Calculated properties

GGA-PBEsol predicts that the (100) surface of HfTiS4 (P21) (11.6 Å film) has a computed direct band gap of 0.449 eV.
HISS gives the (110) surface of Ca4PbTe5 (I4/mmm) (9.5 Å film) a computed direct band gap of 1.831 eV.
r2SCAN+D3(BJ)-ATM predicts that the (010) KRbC2 surface (No. 62) (11.4 Å film) has a computed direct band gap of 3.237 eV.
sX-LDA predicts that the (11-20) surface of CsAcSSe (R3m) (6.7 Å film) has a computed direct band gap of 2.290 eV.
HSE gives Zn3Sr2O5 (No. 71) a computed direct band gap of 2.635 eV.
HSE gives Cd2MgSSe2 (No. 44) a computed direct band gap of 2.188 eV.
HISS predicts that SnS (No. 87) has a computed direct band gap of 2.352 eV. Measurements on SnS (alpha-SnS, orthorhombic Pnma) find a smallest direct gap of 1.3 eV (single crystal, 300 K, spectroscopic ellipsometry).
HISS predicts that an ultrathin sheet of SnKFI2 (No. 11) (1 layer) has a computed direct band gap of 3.801 eV and a reciprocal of the direction-averaged inverse hole effective mass of 0.645 mₑ.
HSE12s gives the (11-20) Zn2Cd3S2Te3 surface (No. 160) (4.3 Å film) a computed direct band gap of 3.082 eV.
BLYP predicts that the (11-20) CuKTe surface (No. 194) (11.0 Å film) has a computed direct band gap of 1.239 eV.
HSE predicts that In2SiS3 (P-1) has a computed direct band gap of 2.370 eV and a reciprocal of the direction-averaged inverse hole effective mass of 0.531 mₑ.
rVV10 predicts that SnAt2 (No. 186) has a computed direct band gap of 0.892 eV.
HISS gives the (11-20) Cd2KCsSb2 surface (No. 164) (7.2 Å film) a computed direct band gap of 1.184 eV.
HSE predicts that the (110) ZnHgO2 surface (No. 122) (3.5 Å film) has a computed direct band gap of 3.413 eV.
BEEF-vdW predicts that a (010)-oriented film of Bi5Sb7 (about 13 Å thick ({11-20} on the underlying hexagonal axes)) (remark: doubtful: the gap is so narrow that the bands may be crossed or inverted) has a computed direct band gap of 0.349 eV.
HSE gives the (100) Al3In2P2As3 surface (No. 5) (9.1 Å film) a computed direct band gap of 1.764 eV.